{"formula": "Al3AsO12P2", "sg": "C2, No. 5", "xc": "MACE-MPA-0+D3(BJ) (machine-learned potential)", "formation energy [eV/atom]": -2.6}
{"formula": "Co3Fe", "case": "(001) film, about 8 Å thick ({111} on the underlying cubic axes)", "xc": "DFT-PBE", "density of states within about 0.2 eV of the Fermi level [states/eV per atom]": 1.067, "spin polarisation near the Fermi level [%]": -66.20, "largest spin moment on one atom [μB]": 2.692}
{"formula": "n = 2 Ruddlesden–Popper O7Sr3Ti2", "case": "point defect N_O (site 3 of 3), 3.57% N", "xc": "DFT-PBE", "net spin moment of the cell [μB]": 1, "largest spin moment on one atom [μB]": 0.538}
{"formula": "(010)-oriented Ba2LaO6Ta surface", "sg": "C2/m, No. 12", "case": "12.1 Å film", "xc": "DFT-PBE", "electron affinity [eV]": 1.8}
{"formula": "Al4CoCu2Ir", "sg": "Cmm2, No. 35", "case": "point defect Ir_Cu^{0}, 32-atom cell", "xc": "DFT (LDA)", "remark": "doubtful", "density of states within about 0.4 eV of the Fermi level [states/eV per atom]": 0.209}
{"formula": "AuAg2", "sg": "P-3m1", "case": "(0001) surface, 7.2 Å film", "xc": "DFT-r2SCAN", "remark": "doubtful: it includes the strain energy of another functional's geometry", "surface energy [J/m2]": 1.0}
{"formula": "H2O4PRb", "sg": "P21/m, No. 11", "experiment": "volume 13.58 Å³/atom (diffraction)", "xc": "MACE-MPA-0 (machine-learned potential)", "volume [Å³/atom]": 14}
{"formula": "CdZnTe2", "sg": "Cm", "case": "(010) surface, 4.4 Å film", "xc": "DFT-PBEsol", "electron affinity [eV]": 3.2}
{"formula": "CeO2", "sg": "I41/amd, No. 141", "case": "point defect V_Ce^{0}, 30-atom cell", "experiment": "undoped CeO2 (cubic, Fm-3m): band gap 3.2 eV", "xc": "PBE0", "calculated widest gap near the Fermi level [eV]": 2.792, "calculated gap between filled and empty levels [eV]": 1.365, "largest spin moment on one atom [μB]": 0.547}
{"formula": "(010)-oriented ClNOs2P2 surface", "sg": "Pc, No. 7", "case": "5.6 Å film", "xc": "RPBE", "remark": "doubtful: the gap is so narrow that the bands may be crossed or inverted", "calculated band gap [eV]": 0.1}
{"formula": "GaInSe2", "sg": "Cm, No. 8", "case": "sheet, 3 layers", "xc": "PBE+D3(BJ)", "calculated smallest direct gap [eV]": 0.975}
{"formula": "Ga3InSSe3", "sg": "P3m1, No. 156", "case": "point defect As_Se (site 3 of 3), 1 in 12", "xc": "PBE+D3", "remark": "doubtful", "net spin moment of the cell [μB]": 0.426, "largest spin moment on one atom [μB]": 0.095}
{"formula": "AuPd", "case": "(110) film, about 10 Å thick ({100} on the underlying cubic axes)", "xc": "DFT (LDA)", "calculated band gap [eV]": 0.0}
{"formula": "Ge2SiSn", "sg": "P3m1, No. 156", "xc": "DFT (LDA)", "remark": "doubtful", "density of states within about 0.2 eV of the Fermi level [states/eV per atom]": 0.077}
{"formula": "Al3GaInSb5", "sg": "Cm, No. 8", "xc": "LAK", "remark": "doubtful: it includes the strain energy of another functional's geometry", "formation energy [eV/atom]": -0.3}
{"formula": "(100)-oriented polar orthorhombic O2Zr surface", "case": "5.3 Å film", "experiment": "O2Zr (phase not stated): band gap 5.8 eV (gate oxide)", "xc": "optB88-vdW", "calculated band gap [eV]": 3.7}
{"formula": "C4Si2TaTi", "sg": "P3m1, No. 156", "xc": "DFT-PBEsol", "density of states within about 0.4 eV of the Fermi level [states/eV per atom]": 0.230}
{"formula": "half-Heusler CoSbZr", "sg": "F-43m, No. 216", "xc": "DFT-PBEsol", "volume [Å³/atom]": 18}
{"formula": "(11-20)-oriented S3TeZn4 surface", "sg": "P3m1, No. 156", "case": "3.9 Å film", "xc": "RPBE", "ionization energy [eV]": 5.8}
{"formula": "Ni2Pd", "sg": "P-3m1, No. 164", "xc": "SevenNet-l3i5 (machine-learned potential)", "elastic constant C44 [GPa]": 54.03, "Poisson's ratio (Hill average)": 0.336, "longitudinal speed of sound in a polycrystal [km/s]": 5.153, "transverse speed of sound in a polycrystal [km/s]": 2.563, "elastic Debye temperature [K]": 367.3}
{"formula": "(010)-oriented GeLaPt2Si surface", "sg": "Pmm2, No. 25", "case": "15.1 Å film", "xc": "DFT-PBEsol", "density of states within about 0.2 eV of the Fermi level [states/eV per atom]": 0.511}
{"formula": "Al2GaInO6", "sg": "Cm, No. 8", "xc": "MACE-MPA-0 (machine-learned potential)", "formation energy [eV/atom]": -2.4}
{"formula": "S2SnTe2Ti", "sg": "P3m1, No. 156", "case": "point defect V_Te^{0} (next to 3 Ti), 24-atom cell", "xc": "DFT (LDA)", "density of states within about 0.4 eV of the Fermi level [states/eV per atom]": 0.641}
{"formula": "O4TiZr", "sg": "C2/m, No. 12", "experiment": "O4TiZr (alloy, Pbcn): band gap 3.65 eV (diffuse reflectance at room temperature)", "xc": "DFT-r2SCAN", "calculated smallest direct gap [eV]": 3.419}
{"formula": "AuITe2", "sg": "Pmma, No. 51", "xc": "DFT (LDA)", "remark": "doubtful: it includes the strain energy of another functional's geometry", "formation energy [eV/atom]": -0.2}
{"formula": "(11-20)-oriented Pb2SSe surface", "sg": "R-3m, No. 166", "case": "8.5 Å film", "xc": "DFT-PBEsol", "electron affinity [eV]": 3.5}
{"formula": "In3AlN4", "sg": "P3m1", "case": "neutral N interstitial, 32-atom cell, from the pure elements", "xc": "PW91", "remark": "doubtful: it includes the strain energy of another functional's geometry", "formation energy [eV]": 2.5}
{"formula": "InGa2AlSb4", "sg": "P3m1", "xc": "PET-MAD-S 1.6+D3(BJ) (machine-learned potential)", "remark": "without LO-TO splitting", "highest zone-center phonon frequency [cm-1]": 322}
{"formula": "(11-20)-oriented GeSi2Sn surface", "sg": "P3m1, No. 156", "case": "6.2 Å film, hydrogen-capped", "xc": "DFT-r2SCAN", "surface energy relative to the bulk and H2 molecules [J/m²]": 0.201}
{"formula": "(0001)-oriented corundum-type O3Ti2 surface", "case": "9.3 Å film", "xc": "revPBE", "density of states within about 0.2 eV of the Fermi level [states/eV per atom]": 1.053}
{"formula": "(110)-oriented GeO4Si surface", "sg": "C2221, No. 20", "case": "15.2 Å film", "xc": "DFT-PBE", "calculated band gap [eV]": 4.1}
{"formula": "CaI6Mg2", "case": "point defect V_I^{0} (next to 3 Mg) in a sheet, 27-atom cell, from the pure elements", "xc": "DFT-PBE", "remark": "doubtful: it includes the strain energy of another functional's geometry", "formation energy [eV]": 3.8}